Computed values

Compound & Space group & Case & Method & Remark & Result & experimental value \\
\hline
CuPt-ordered GaP$_{0.5}$As$_{0.5}$(11-20) & - & 8.0-Å-thick slab & GLLB-SC & - & calculated min. direct gap 2.483 eV & GaP0.5As0.5 (alloy, F-43m): smallest direct gap = 2.04 eV (polycrystal, 1e+17 carriers per cm³, 300 K, electroreflectance) \\
sodium metatantalate (NaTaO$_3$) & R-3 & - & PW91 & - & formation energy per atom -2.68 eV/atom & NaTaO3 (orthorhombic perovskite, Pnma): formation enthalpy = -1378 kJ/mol (powder, 298 K, oxide melt solution calorimetry with thermochemical cycle) \\
CrHf2CN2 & P3m1 & - & PET-OMat-S (machine-learned potential) & - & B$_0$ 225 GPa & - \\
Al2In4Te3Se3 & - & sheet & GGA-PBEsol & - & mixing energy relative to isostructural In$_2$TeSe and Al$_2$TeSe sheets 3.156 meV per atom & - \\
ordered K$_{0.5}$Rb$_{0.5}$CuCl$_{1.5}$Br$_{1.5}$ & Cm & - & GGA-PBEsol & doubtful: the cell and its end members may not have kept one structure & excess enthalpy over a mechanical mixture of Cm Rb$_2$Cu$_2$Cl$_3$Br$_3$ and Cm K$_2$Cu$_2$Cl$_3$Br$_3$ -1.094 meV per atom & - \\
ordered Cs$_{0.5}$Rb$_{0.5}$O(100) & Imm2 & 4.2-Å-thick slab & PBE+D3 & - & ionization potential 1.91 eV & - \\
ScInAl$_4$N$_6$ & Cm & - & GGA-PBE & doubtful: it includes the strain energy of another functional's geometry & formation energy per atom -1.15 eV/atom & - \\
BaSnS$_2$(010) & P2$_1$/c & 11.9-Å-thick slab & PET-OMAD-S (machine-learned potential) & - & surface energy σ 0.21 J/m^2 & - \\
CaAg(001) & Cmcm & 18.3-Å-thick slab & r2SCAN meta-GGA & - & average nearest-neighbour interatomic distance 2.986 Å; film thickness measured between the outermost atomic centers 16.15 Å; minimum atomic pair distance r$_{min}$ 2.806 Å & - \\
NaMgF3 & Pnma & (100) surface, 5.5 Å film & GGA-PBEsol & - & ionization potential 7.80 eV & - \\
TiGeSi & F222 & (110) surface, 8.5 Å film & GGA-PBE & - & electron work function 4.00 eV & - \\
PbGeCSi & P3m1 & (11-20) surface, 3.8 Å film & GGA-PBEsol & - & ionization potential 4.75 eV & - \\